DFT results

Q: What does r2SCAN give for hexagonal La2O3 [P-3m1] (-1.5% uniaxial strain along [11-20])?
A: The energy relative to the unstrained cell is 1.046 meV/atom and the uniaxial stress, positive in tension is -1.358 GPa.

Q: What does PBEsol give for CdY4Zn2Al [R-3m]?
A: The density of states within about 0.2 eV of the Fermi level is 0.910 states/eV per atom, the shear modulus (Hill average) is 35.91 GPa, the Young's modulus (Hill average) is 91.18 GPa, the elastic constant C11 is 125.1 GPa, the elastic constant C12 is 41.49 GPa and the elastic constant C13 is 30.39 GPa.

Q: What does HSE06 give for SrZnO2 [P3121]?
A: The calculated band gap is 3.86 eV.
As measured, SrZnO2 (Pnma) has a band gap of 3.95 eV (nanostructure, optical absorption edge).

Task: estimate the PBEsol result for K2LiIrCl6 [I4/m].
Answer: bulk modulus 27 GPa

Task: estimate the BEEF-vdW result for Y5Si2O12 [C2/m] (remark: doubtful: it includes the strain energy of another functional's geometry).
Answer: formation energy -3.27 eV per atom

Task: estimate the rVV10 result for Al3VO4Cl4 [Fmm2].
Answer: bulk modulus 51 GPa

Task: estimate the HSE06 result for L12 NbRu3 [Pm-3m] (-0.8% biaxial strain in the (111) plane).
Answer: density of states within about 0.2 eV of the Fermi level 0.869 states/eV per atom, mean Fermi velocity 6.156 10⁵ m/s, energy relative to the unstrained cell 3.676 meV/atom and mean in-plane stress, positive in tension -5.244 GPa

Q: What does WC give for LuY3Ag2 [P4/mmm]?
A: The density of states within about 0.2 eV of the Fermi level is 0.991 states/eV per atom.

Task: estimate the r²SCAN+D4 result for K2InI5 [C2].
Answer: hole mass (harmonic mean over directions) 1.675 m_e

Task: estimate the HSEsol+SOC result for NaScCuAgCl6 [R3].
Answer: bulk modulus 32 GPa

Task: estimate the r2SCAN result for Co2TiSi2 [I4/mmm].
Answer: formation energy -0.56 eV per atom

Task: estimate the HSE06 result for NiCu3 [Cmmm].
Answer: density of states within about 0.2 eV of the Fermi level 0.307 states/eV per atom and mean Fermi velocity 7.831 10⁵ m/s

Q: What does HSE06 give for YCuOS [P4/nmm] (at 5 gigapascals)?
A: The calculated band gap is 2.97 eV.

Task: estimate the revTPSS result for WPt3 [Pm-3m].
Answer: density of states within about 0.2 eV of the Fermi level 1.640 states/eV per atom and mean Fermi velocity 2.801 10⁵ m/s

Task: estimate the r2SCAN result for SrLaAg2Ga2 [P-3m1] (remark: doubtful: the k-mesh, or the interpolation on it, may be too coarse; without LO-TO splitting).
Answer: highest zone-center phonon 159 cm⁻¹

Task: estimate the r2SCAN result for IrRhZnSi [F-43m].
Answer: volume 12.9 Å³ per atom

Task: estimate the HSE06 result for YRuAl [P-6m2].
Answer: density of states within about 0.2 eV of the Fermi level 0.504 states/eV per atom and mean Fermi velocity 6.006 10⁵ m/s

Task: estimate the HSE06 result for Cu2ZnSnS4 (CZTS) [I-4].
Answer: calculated smallest direct gap 1.431 eV

Task: estimate the PBEsol result for La4PdAg3 [P4/mmm].
Answer: calculated band gap 0.00 eV

Task: estimate the MACE-MPA-0 (machine-learned potential) result for Zr2NbCN [C2].
Answer: volume 14.2 Å³ per atom

Q: What does LDA give for Ta4Zr2C3 [P31m] (remark: doubtful: it includes the strain energy of another functional's geometry)?
A: The formation energy is -0.61 eV per atom.

Task: estimate the HSE06 result for LuScBiTe [P1].
Answer: formation energy -1.09 eV per atom

Q: What does PET-OMat-S (machine-learned potential) give for AgCuCdSiSe4 [I-4]?
A: The elastic constant C44 is 26.16 GPa, the Poisson's ratio (Hill average) is 0.337, the longitudinal speed of sound in a polycrystal is 3.907 km/s, the transverse speed of sound in a polycrystal is 1.938 km/s and the elastic Debye temperature is 222.5 K.

Task: estimate the r²SCAN+rVV10 result for GeSb2S4 [R-3m] (-1% equibiaxial strain in (0001)).
Answer: lowest optical phonon at the zone centre (negative if imaginary) 21.58 cm⁻¹